Formula; Symmetry; Method; Remark; Incompressibility [GPa]; lab value
Mg₁₀Si₃O₁₈H₄; Pnn2; rVV10; -; 140; Mg10Si3O18H4 (superhydrous phase B, Pnnm): bulk modulus 142.6 GPa (300 K, pressure derivative 5.8, quartz pressure standard, diamond anvil cell compression)
orthorhombic LaGaO3; Pnma; BEEF-vdW; -; 148; bulk modulus 172 GPa (isothermal equation of state from diffraction to 2.2 GPa)
Al₂Gd; Fd3̄m; r2SCANh; -; 83; bulk modulus 75.3 GPa
CaTi2O4-type Cr₂MgO₄; -; r2SCAN+D3; -; 210; bulk modulus 185.4 GPa (with its pressure derivative fixed at 4, by x-ray diffraction under pressure)
KI; Fm-3m; MS2; -; 12; bulk modulus 11.7 GPa
cubic Sc₂O₃; Ia3̄; PET-OMat, Reuss's bound at 300 K, on a structure that the potential relaxed and DFT didn't; -; 158; bulk modulus 154 GPa
CuAu-type IrNb; -; PBE; -; 260; bulk modulus 301 GPa (CuAu type)
rock-salt CrN; Fm3̄m; BLYP; -; 228; bulk modulus 257 GPa (powder, 300 K, synchrotron X-ray diffraction in a large-volume press)
famatinite-type Cu₃SbSe₄; -; PBEsol; -; 69; -
cubic ScF₃; -; AM05; -; 93; bulk modulus 61 GPa (290 K, neutron powder diffraction)
gray As; -; BEEF-vdW, Reuss's bound, as under hydrostatic pressure; it relaxed far from the starting structure; 6; bulk modulus 59 GPa
CeNiC2; Amm2; PBE; -; 140; -